crystal  symmetry  system  theory  remark  result  experiment
orthorhombic WMo7Ta  Imm2  -  EAM (force field)  -  compression modulus 267 GPa  -
wurtzite CdSe  P63mc  -  LMBJ  -  calculated widest DOS gap near the Fermi level EF 2.002 eV; calculated ε(lowest unoccupied) − ε(highest occupied) 2.002 eV  band gap = 1.74 eV (300 K)
trigonal VHf6As2  P31m  Hf-site Nb (12-fold site), substitution level 1/18  DFT (LDA)  -  DOS near EF (about ±0.4 eV) 0.764 states/eV per atom  -
W2Ag2CuAl3  P4mm  Zr substituting for W (next to 4 Ag, 4 Al and 4 Cu), 1 in 8  DFT-HSE06  -  DOS near EF (about ±0.4 eV) 0.431 states/eV per atom  -
orthorhombic Ga3NPSb  Imm2  -  DFT-PBEsol  -  softest optical mode frequency at q = 0 (negative if unstable) 49.12 cm⁻¹  -
tetragonal Ga2ZrMg  P4/mmm  neutral Ga vacancy, supercell size: 32 atoms  MS0  -  DOS near EF (about ±0.4 eV) 0.328 states/eV per atom  -
tetragonal HfGeSe4  I41/a  -  PET-MAD-S 1.6 (machine-learned potential)  -  mean atomic volume 23 Å3/atom  -
beta-Cr2N  P-31m  B substituting for N (site 1 of 2), 11.1% B  DFT-r2SCAN  doubtful  DOS near EF (about ±0.4 eV) 0.622 states/eV per atom; spin polarization near the Fermi level -27.34 %; total spin magnetic moment of the cell 6.421 μB; largest atomic spin magnetic moment 2.366 μB  -
orthorhombic Ga2CoZr  Cmcm  -  r2SCAN+rVV10  -  formation enthalpy -0.5 eV/atom  -
monoclinic InTe  C2/m  -  r2SCAN+D3(BJ)  -  mean atomic volume 36 Å3/atom  InTe (Fm-3m): volume = 29.22 Å³/atom (diffraction)
monoclinic TeSe2  C2/m  nanosheet, layer count 2  r2SCAN+D3(BJ)  -  mean NN distance 2.524 Å; thickness between the outermost atoms 6.031 Å; avg. interlayer spacing 4.222 Å  -
tetragonal GaIrBa2N  P4/mmm  Ir-site Ru, substitution level 1/6  vdW-DF3-opt1  -  DOS near EF (about ±0.4 eV) 0.607 states/eV per atom  -